Calculated properties

compound	symmetry	system	method	computed Eg [eV]	measured
Sc6Au5Ga	Cmmm	(0 1 0)-oriented surface, film thickness 14.3 Å	HISS	0.00	-
Rh5NiAl4	P4/mmm	(1 1 0)-oriented surface, film thickness 6.3 Å	PBEsol	0.00	-
Cu2CdSiSe3Te	Cm	(0 1 0)-oriented surface, film thickness 12.3 Å	PBEsol	1.10	-
GaAl2As3	P3m1	(11-20) surface, 6.0 Å film	HSE06@PBE	1.00	-
LiCaGaN2	P2_1/c	(0 1 0)-oriented surface, film thickness 10.3 Å	HSE06	2.73	-
ScHf2NiCu2Al3	Amm2	(0 1 0)-oriented surface, film thickness 22.3 Å	PBEsol	0.00	-
In2Au4BiSb	Amm2	-	HSE06	0.00	-
SrMg2Rh	R3m	-	HISS	0.00	-
Zr3Au3Cu2	P-62m	-	r2SCAN	0.00	-
HfPtCuIn	F-43m	(1 1 0)-oriented surface, film thickness 6.8 Å	HSEsol+SOC	0.00	-
CrPd2O6	C2/m	isolated sheet, 3-layer	HSE06	0.00	-
CaCuIn2	Cmcm	(0 1 0)-oriented surface, film thickness 5.3 Å	r2SCAN	0.00	-
Na5H4F	C2/m	(100) surface, 9.7 Å film	HISS	3.08	-
Cu2InAlTe4	I-4	-	r2SCAN+D4	1.00	-
AgCd2GaSe4	I-42m	(1 0 0)-oriented surface, film thickness 12.0 Å	HSE06	1.71	bulk AgCd2GaSe4 (phase not stated): band gap = 1.74 eV (77 K, approximate value)
BaS2	C2/c	(010) surface, 9.4 Å film	SCAN	2.19	BaS2 (C2/c): band gap = 2.72 eV (nanostructure, diffuse reflectance)
BiAlO3	-	thin film exposing the (001) face, film thickness ~10 Å, plane indexed on the ordered lattice, Y replacing the outermost Bi atoms	HSE06	4.24	-
CsBi2F7	Cmmm	(1 0 0)-oriented surface, film thickness 7.3 Å	HISS	5.63	-
AgBS2	C2/c	(001) surface, 6.9 Å film	HSEsol	3.13	-
Y6PtZn5	Cmmm	-	PBEsol	0.00	-
TiFeCoGa	F-43m	-	HSE06	1.04	-
MgLa2Co2	P4/mbm	(1 0 0)-oriented surface, film thickness 10.9 Å	HSEsol+SOC	0.00	-
Y3NbRu4	P4/mmm	(1 1 0)-oriented surface, film thickness 4.6 Å	HSE06	0.00	-
VSnS4	Imma	(1 1 0)-oriented surface, film thickness 9.8 Å	HSEsol	0.00	-